Calculated properties

| crystal | space group | system | method | result | measured |
|---|---|---|---|---|---|
| tetragonal La₄Ge₂Bi | I4̄2d | - | r2SCAN meta-GGA | site moments (La) 0.07 μB | - |
| hexagonal Y₂TaB₆ (yttrium tantalum boride) | P6/mmm | - | r2SCAN meta-GGA | field gradient Vzz (B) -0.72 ×10²¹ V/m²; field gradient's asymmetry (B) 0.06; quadrupole coupling size (B) 0.703 MHz; highest NQR line (B) 0.352 MHz | - |
| rhombohedral RbIn₂NpCl₆ (rubidium indium neptunium chloride) | R3 | 237Np Mössbauer resonance | r2SCAN meta-GGA | isomer shift against NpAl2 (Np) 29 mm/s | - |
| trigonal Zn₂SnF₆ (zinc tin fluoride) | P3̄1m | - | r2SCAN meta-GGA | gap slope with pressure -59.4 meV/GPa; calculated gap slope with log volume 4.39 eV; calculated least direct gap slope with log volume 3.84 eV; hydrostatic bulk modulus 73.9 GPa | - |
| ScPt3In2 | Cmmm | - | r2SCAN meta-GGA | colour CIELAB (L*) 80; colour CIELAB (a*) -1; colour CIELAB (b*) 5; colour CIELAB (C*) 5 | - |
| tetragonal Li₂MgSnS₄ (lithium magnesium tin sulfide) | I4̄ | - | r2SCAN meta-GGA | mean Bader charge (Li) 0.89 e; mean Bader charge (Mg) 1.67 e; mean Bader charge (Sn) 1.63 e; mean Bader charge (S) -1.27 e | - |
| Cs4Pr6OsI13 | C2/m | - | r2SCAN+rVV10 | electrons per atom (filled shells, Cs 5p) 6.0; band centre from the valence band top (filled shells, Cs 5p) -10.55 eV; electrons per atom (filled shells, Pr 5d) 2.1; band centre from the valence band top (filled shells, Pr 5d) -2.82 eV; electrons per atom (filled shells, Os 5d) 6.8; band centre from the valence band top (filled shells, Os 5d) -2.23 eV | - |
| triclinic MoRbH₂Cl₈ | P1̄ | - | HSE06 hybrid DFT | sizes of the largest moments within atomic spheres (Mo) 0.70 μB | - |
| triclinic CsAg₂ReBr₈ (cesium silver rhenium bromide) | P1̄ | - | r2SCAN+rVV10 | nearest neighbours (Re–Br) 2.49 Å; nearest neighbours (Ag–Br) 2.64 Å; nearest neighbours (Cs–Br) 3.56 Å | - |
| tetragonal SmIr₄B₄ (samarium iridium boride) | P4₂/n | - | r2SCAN meta-GGA | formation energy -0.6 eV/atom | - |
| Ba(O2)2 | C2 | - | r2SCAN meta-GGA | largest spin moment within a sphere 0.31 μB; best other order less best altermagnet -1.3 meV per magnetic atom | - |
| rhombohedral Ca₃MnBr₈ (calcium manganese bromide) | R3̄m | - | r2SCAN+U+rVV10 | largest spin moment within a sphere 4.59 μB | - |
| orthorhombic Pd₂ZnIn₂ intermetallic | Immm | - | r2SCAN meta-GGA | shear modulus 33.8 GPa; Young's modulus 91.9 GPa; Poisson ratio 0.36; density 9.32 g/cm³; hydrostatic bulk modulus 108 GPa; universal anisotropy index 0.40 | - |
| monoclinic VFe₂Pt₂ intermetallic | C2/m | - | r2SCAN meta-GGA | bulk modulus 194 GPa | - |
| monoclinic K₂NaAcCl₆ (potassium sodium actinium chloride) | P2₁/c | - | r2SCAN+rVV10 | mean Bader charge (K) 0.87 e; mean Bader charge (Na) 0.89 e; mean Bader charge (Ac) 2.25 e; mean Bader charge (Cl) -0.81 e | - |
| La3RuBi | P63/mmc | - | r2SCAN+rVV10 | mean Bader basin volume (La) 26.0 Å³; mean Bader basin volume (Ru) 24.1 Å³; mean Bader basin volume (Bi) 47.1 Å³ | - |
| orthorhombic In₄SnBi intermetallic | Pmmn | - | r2SCAN meta-GGA | reflectance (450 nm) 83 %; reflectance (550 nm) 82 %; reflectance (633 nm) 84 %; reflectance (650 nm) 84 % | - |
| orthorhombic CrNiP (chromium nickel phosphide) | Pnma | - | r2SCAN meta-GGA | magnetisation 0.99 T; spin polarisation at Fermi level 75 % | saturation moment per atom = 0.272 μB (polycrystal, 4.2 K, SQUID magnetometry) |
| monoclinic Ta₅Nb₄Al intermetallic | C2/m | - | r2SCAN meta-GGA | states at Fermi level with spin-orbit coupling 0.99 per eV per atom; cohesive energy with spin-orbit coupling 6.72 eV/atom | - |
| CaYAl | P63/mmc | - | r2SCAN meta-GGA | wavelength (dip in reflectance) 420 nm; reflectance (dip in reflectance) 42 % | - |
| orthorhombic MgBa₃GeN₄ | Pnna | - | r2SCAN meta-GGA | field gradient Vzz (Mg) -1.78 ×10²¹ V/m²; field gradient's asymmetry (Mg) 0.09; quadrupole coupling size (Mg) 8.56 MHz; highest NQR line (Mg) 2.56 MHz; field gradient Vzz (Ge) -3.49 ×10²¹ V/m²; field gradient's asymmetry (Ge) 0.29 | - |
| trigonal NiPo₂ | P3̄m1 | - | r2SCAN+rVV10 | volume 25 Å³/atom | - |
| orthorhombic CoPO₄ | Pnma | - | r2SCAN+U shifted to the HSE06 gap | refractive index at long wavelengths 2.01; electronic permittivity 4.02; refractive index at 589 nm 2.16; birefringence at long wavelengths 0.311; birefringence at 589 nm 0.445; Abbe number 6.6 | - |
| cubic ScNbAl₄ intermetallic | F4̄3m | - | r2SCAN meta-GGA | reflectance (450 nm) 55 %; reflectance (550 nm) 58 %; reflectance (633 nm) 59 %; reflectance (650 nm) 59 % | - |